crystal & space group & case & measured & functional & remark & result \\
\hline
orthorhombic HfYNO₂ & I2₁2₁2₁ & P = 20 GPa & - & DSH & - & theoretical band gap Eg 4.25 eV \\
orthorhombic IrWO₄ & Cmmm & +1% (100) biaxial strain & - & LAK & - & density of states within about 0.2 eV of the Fermi energy 0.234 states/eV per atom \\
Ba2AlO3Br & P4/nmm & - & - & MS1 & - & hole effective mass (harmonic mean over directions) 1.545 mₑ \\
orthorhombic nickel trialuminide (NiAl₃) & Pmmm & -1.6% (001) biaxial strain & - & SCAN & doubtful: it relaxed to a cell whose proportions differ from the given one's by over 8% & density of states within about 0.2 eV of the Fermi energy 0.374 states/eV per atom; average electron speed at the Fermi level 8.281 10⁵ m/s; E_strain 1.953 meV per atom; average in-plane stress (tensile positive) 0.669 GPa \\
tetragonal ordered ScAs₀.₅Sb₀.₅ & P4/mmm & - & - & hybrid DFT (HSE06) & - & density of states within about 0.2 eV of the Fermi energy 0.079 states/eV per atom \\
tetragonal Ni₃Pt & I4/mmm & AFM, alternating (100) planes & - & DFT (r2SCAN) & - & theoretical density 13.06 g/cc; nearest-neighbor distance averaged over all atoms 2.551 Å \\
orthorhombic CuIr₂Zr₃ & Cmmm & - & - & vdW-DF3-opt2 & - & theoretical band gap Eg 0.00 eV \\
wakefieldite (yttrium orthovanadate) & - & - & band gap = 3.5 eV & LDA+U & - & theoretical Eg (direct) 3.063 eV \\
tetragonal Ni₂RhCr & I4̄m2 & - & - & DFT (PBEsol) & - & average volume per atom 11.5 Å^3/atom \\
rhombohedral Li₅HF₄ & R3̄m & +1.5% (0001) biaxial strain & - & DFT (r2SCAN) & - & electron band mass 0.74 mₑ \\
cubic silver tetracyanoborate (AgBC₄N₄) & P4̄3m & - & - & vdW-DF-cx & doubtful & hole effective mass (harmonic mean over directions) 3.760 mₑ \\
monoclinic ordered SnS₀.₂₅Se₀.₇₅ & C2/m & -0.8% axial strain in the [001] direction & - & SCAN & - & E_strain 0.363 meV per atom; tension-positive uniaxial stress -0.503 GPa \\
Mg3Nb6O11 & P-3m1 & +1.5% biaxial strain in the (10-10) plane, other dimensions held & - & DFT (r2SCAN) & - & E_strain 6.971 meV per atom; average in-plane stress (tensile positive) 6.533 GPa \\
Sr2FeCuO4 & C2/m & at 4.5 GPa & - & hybrid DFT (HSE06) & - & theoretical band gap Eg 2.38 eV \\
orthorhombic FeMn₅ & Amm2 & - & - & MEAM (force field) & - & K0 141 GPa \\
Cd2LaNi & Cmcm & +1.5% uniaxial strain along [010] & Cd2LaNi (Cmcm): a = 4.272, b = 9.948, c = 8.165 Å (X-ray powder and single-crystal diffraction, on the paper's own axes) & DFT (r2SCAN) & - & lattice parameter a 4.276 Å; unit-cell edge length b 9.953 Å; lattice parameter c 8.181 Å; theoretical density 8.059 g/cc; nearest-neighbor distance averaged over all atoms 2.738 Å; d_min(Cd–first shell) 2.764 Å \\
hexagonal ordered Ga₀.₅Al₀.₅Se & P6̄m2 & -3% (0001) biaxial strain & - & rev-vdW-DF2 & - & absorption edge at α = 10 μm⁻¹ 2.755 eV; reflectivity at 589 nm 29.00 %; n at 589 nm 3.333; extinction coefficient at 589 nm 0.066; n at 193 nm 1.921; extinction coefficient at 193 nm 2.590 \\
cubic thallium fluoride (TlF) & Fm3̄m & - & - & hybrid DFT (HSE06) & - & theoretical Eg (direct) 2.985 eV \\
triclinic C₄H₅BrClN₃ & P1̄ & - & - & TASK & - & theoretical Eg (direct) 3.156 eV \\
trigonal Ga₂Pt₂ScMg & P3̄m1 & - & - & r2SCAN-L & - & average volume per atom 16.8 Å^3/atom \\
orthorhombic MnNaRbF₅ & Pmmm & - & - & DFT (PBEsol) & - & average volume per atom 16.6 Å^3/atom \\
tetragonal Sn₂Cu₄Sr & I4/mcm & - & - & PET-OMat-S (machine-learned potential) & - & enthalpy of formation -0.23 eV/atom \\
triclinic C₈H₇BrO₂ & P1̄ & P = 6 GPa & - & r2SCAN+D3(BJ) & without LO-TO splitting & highest optical phonon frequency at Γ 3262 1/cm \\
monoclinic cadmium tin arsenide (CdSnAs₂) & Cm & with the lattice vectors of HgSnAs₂ & - & hybrid DFT (HSE06) & - & density of states within about 0.2 eV of the Fermi energy 0.058 states/eV per atom \\
tetragonal ordered W₀.₇₅Mo₀.₂₅O₃ & I4mm & P = 3 GPa & - & evGW@r2SCAN & - & theoretical band gap Eg 1.48 eV \\
orthorhombic SbTaO₄ & Cmc2₁ & - & - & BEEF-vdW & doubtful & hole effective mass (harmonic mean over directions) 1.776 mₑ \\
monoclinic CuFe₂Zr₂ & C2/c & - & - & PET-OMat-S (machine-learned potential) & - & wavenumber of the lowest-lying optical phonon at the Brillouin zone centre (negative if imaginary) 85.83 1/cm \\
monoclinic Si₄H₈N₂S₂ & C2/c & -2% (100) biaxial strain & - & DD-r2SCANH & - & theoretical Eg (direct) 6.223 eV \\
tetragonal V₂LuLaO₈ & I4̄m2 & -2.4% (100) biaxial strain & - & DFT (PBEsol) & - & electron band mass 1.13 mₑ \\
orthorhombic Ag₂GeSSe₂ & Cmc2₁ & - & - & hybrid DFT (HSE06) & - & theoretical Eg (direct) 1.327 eV \\
rhombohedral Cu₆Si & R3̄m & - & - & DFT (PBEsol) & - & average volume per atom 11.5 Å^3/atom \\
MgHg5Te6 & R32 & - & - & SevenNet-l3i5 (machine-learned potential) & - & enthalpy of formation -0.19 eV/atom \\